KLiCrO4 (Pna21): calculated and measured properties

### Volume
| source | value | notes |
|---|---|---|
| r²SCAN | 14.79 Å³/atom | calculated |
| measured | 15.01 Å³/atom | diffraction |